Within PBE+U, KMnSbO4 (R-3, No. 148) is found to have a largest atomic spin magnetic moment of 4.590 μB. CuMn2BiTe4 (Cm) was studied in DFT (PBE), where its largest atomic spin magnetic moment equals 4.149 μB. SrMnSbF (P4/nmm, No. 129) (uniaxial [001] strain of -3%) was studied in DFT (PBEsol), where its largest atomic spin magnetic moment equals 3.508 μB, its E_strain equals 2.344 meV/atom and its uniaxial tensile stress (negative in compression) equals -1.121 GPa. Within DFT (PBE), Sc2MnS4 (Fd-3m) (+0.8% uniaxial strain along [001]) is found to have a largest atomic spin magnetic moment of 4.069 μB, an E_strain of 0.209 meV/atom and a uniaxial tensile stress (negative in compression) of 0.421 GPa. In the lab, unstrained Sc2MnS4 (cubic spinel, Fd-3m) shows an ordered moment of 5.27 μB (single crystal, for Mn, 1.38 K, single-crystal neutron diffraction refinement). Within DFT (PBE), MnTi2SnO6 (R3, No. 146) ((0001) biaxial strain, ε∥ = +2%, ε⊥ = 0) is found to have a largest atomic spin magnetic moment of 4.409 μB. Within DFT (r2SCAN), HfVO4 (Pc) (-2% biaxial strain in the (001) plane) is found to have a largest atomic spin magnetic moment of 1.003 μB, an E_strain of 11.05 meV/atom and a mean in-plane stress σ∥ (positive = tensile) of -8.210 GPa. Cr10BGe6 (P-31m, No. 162) was studied in DFT (PBE), where its largest atomic spin magnetic moment equals 1.340 μB. MgCoCu2 (P-42m) was studied in DFT (PBE), where its largest atomic spin magnetic moment equals 1.320 μB.